DFT results

MgCd2ZnS4 (P3m1) / DFT (LDA) / volume: 21.9 Å³ per atom
cubic Sr$_{4}$Te$_{3}$Se (Pm$\bar{3}$m) / DFT (LDA) / volume: 33.3 Å³ per atom
monoclinic In$_{2}$Al$_{3}$BN$_{6}$ (Cm) / DFT-PBEsol / volume: 11.1 Å³ per atom
trigonal VMoN$_{2}$ (P3m1), P3m1-type order, 19% pairs of dissimilar atoms / DFT-PBEsol / volume: 9.1 Å³ per atom
rhombohedral AuNi$_{3}$ (R$\bar{3}$m) / PET-OMat-S (machine-learned potential) / volume: 12.9 Å³ per atom
tetragonal CdZnTe$_{2}$ (P$\bar{4}$m2) / PET-OMat-S (machine-learned potential) / volume: 32.8 Å³ per atom
ringwoodite (Mg$_{2}$SiO$_{4}$), [110] axis strained uniaxially by -0.8% / rigid-ion Morse (force field) / volume: 9.6 Å³ per atom [experiment: unstrained Mg2SiO4 (Fd-3m): volume 9.36 Å³/atom (diffraction)]
orthorhombic ScPb$_{2}$TaO$_{6}$ (Pmm2) / SevenNet-l3i5 (machine-learned potential) / volume: 14.2 Å³ per atom
trigonal InGa$_{3}$TeSe$_{3}$ (P3m1), -0.8% equibiaxial strain in (0001) / PET-OMAD-S+D3(BJ) (machine-learned potential) / volume: 25.0 Å³ per atom
orthorhombic LiTaO$_{3}$ (Cmcm), -3% equibiaxial strain in (100) / optB88-vdW / volume: 13.6 Å³ per atom [experiment: unstrained LiTaO3 (R3c): volume 10.57 Å³/atom (293 K, diffraction)]
beta-PbF$_{2}$, -2.4% equibiaxial strain in (001) / PET-OMAD-S (machine-learned potential) / volume: 16.7 Å³ per atom [experiment: unstrained PbF2 (Fm-3m): volume 17.38 Å³/atom (diffraction)]
InSe (I4/mcm) / DFT (LDA) / volume: 25.7 Å³ per atom